Formula, Symmetry, System, Functional, Remark, Result, expt.
NaGdGa₆, P4/mmm, -, PBE, -, "volumetric mass density 6.270 g/cm^3; avg. NN distance r_NN 3.012 Å; cell parameter a 4.296 Å; c 8.590 Å; ⟨d_NN⟩ (Gd site, 12-fold coordination) 3.060 Å", -
ordered Ge₀.₅Si₀.₅C, P-6m2, +1% [0001] uniaxial strain, PBE+D3(BJ), without LO-TO splitting, highest Γ-point phonon frequency 920 cm^-1, -
SnPbSe₂, P4/mmm, -, PBE, -, volume 28.8 Å3/atom, -
ScSbSe2Te, R3m, -, LDA (VWN), -, electron band mass 1.30 mₑ, -
HfSeTe, P3m1, +3% [1-100] uniaxial strain, PBE+D3(BJ), -, average DOS within approximately ±0.2 eV of the Fermi level 0.181 states/eV per atom; average v_F 3.765 10⁵ m/s; strain energy 5.682 meV atom⁻¹; tension-positive uniaxial stress 2.380 GPa, -
Co3NiSi8, Cmmm, +4.5% uniaxial strain along [100], PBE, -, volume 13.2 Å3/atom, -
GaAl3S4, I-42m, -, HSE06, -, calculated energy band gap 0.00 eV, -
TiAl2, Cmmm, +1.5% uniaxial strain along [001], PBE, -, cell parameter a 3.918 Å; cell parameter along the b axis 12.11 Å; c 4.066 Å; volumetric mass density 3.505 g/cm^3; avg. NN distance r_NN 2.729 Å; shortest bond length from Ti to its first coordination sphere 2.725 Å, "TiAl2 (Cmmm): a = 3.959, b = 12.094, c = 4.032 Å (diffraction, on the paper's own axes); unstrained TiAl2 (I41/amd): density = 3.512 g/cm³ (X-ray density)"
Ti₂HgN₂, P4mm, -, PBE, -, ΔE_f -0.84 eV atom⁻¹, -
Ta8Nb2C5, C2/m, -, revPBE, doubtful: it includes the strain energy of another functional's geometry, ΔE_f -0.63 eV atom⁻¹, -
TaAsI, P3m1, -, PBE, -, average DOS within approximately ±0.2 eV of the Fermi level 0.682 states/eV per atom; average v_F 4.111 10⁵ m/s, -
Cd₅HgTe₆, C2/m, -, revTPSS, -, average DOS within approximately ±0.4 eV of the Fermi level 0.184 states/eV per atom, -
TiN, P6₃/mmc, -, r2SCAN, doubtful, average v_F 3.629 10⁵ m/s, -
BeCl2, Fm-3m, -, PBE+D3, without LO-TO splitting, highest Γ-point phonon frequency 220 cm^-1, -
TaVO₅, P2/m, at p = 10 GPa, LDA, doubtful, electron band mass 0.83 mₑ, -
InGaAs2, Cm, -3% biaxial strain in the (001) plane, PBEsol, -, d_max from In to its first coordination shell 2.644 Å; out-of-plane strain normal to (001) 2.050 %, -
Cu₂AlSb, Pmn2₁, +1.5% [001] uniaxial strain, PBE, -, cell parameter a 4.082 Å; cell parameter along the b axis 6.512 Å; c 5.115 Å; volumetric mass density 6.739 g/cm^3; avg. NN distance r_NN 2.570 Å; shortest bond length from Al to its first coordination sphere 2.523 Å, -
PbSiGe₂, P-4m2, -, PBEsol, -, cell parameter a 4.150 Å; c 24.02 Å; volumetric mass density 6.110 g/cm^3; avg. NN distance r_NN 2.521 Å; shortest bond length from Ge to its first coordination sphere 2.446 Å; d_max from Ge to its first coordination shell 2.690 Å, -
BiNbO₂, R-3m, -, PBEsol, -, "volumetric mass density 7.808 g/cm^3; avg. NN distance r_NN 2.339 Å; cell parameter a 3.100 Å; c 25.59 Å; ⟨d_NN⟩ (Bi site, 6-fold coordination) 3.100 Å", -
CoAuSn₈, C222, -, SevenNet-0 (machine-learned potential), -, volume 24.6 Å3/atom, -
Sn₇Si₅, P3m1, at p = 1.5 GPa, PBE+D2, -, calculated energy band gap 0.00 eV, -
NbNO, I4₁md, +2% [110] uniaxial strain, PBE, -, cell parameter a 3.957 Å; c 10.30 Å; volumetric mass density 5.063 g/cm^3; avg. NN distance r_NN 1.940 Å; shortest bond length from Nb to its first coordination sphere 1.918 Å; d_max from Nb to its first coordination shell 2.085 Å, -
hcp Zn, P63/mmc, +1.5% biaxial strain in the (11-20) plane, vdW-DF, without LO-TO splitting, highest Γ-point phonon frequency 237 cm^-1, "unstrained Zn (hcp, P63/mmc): highest zone-centre phonon = 4.57 THz (80 K, Γ3+ mode)"
ordered PdGe₀.₅Si₀.₅, P4/mmm, -, PBE, -, wavenumber of the lowest-lying optical phonon at the Brillouin zone centre (negative if imaginary) 13.61 cm^-1, -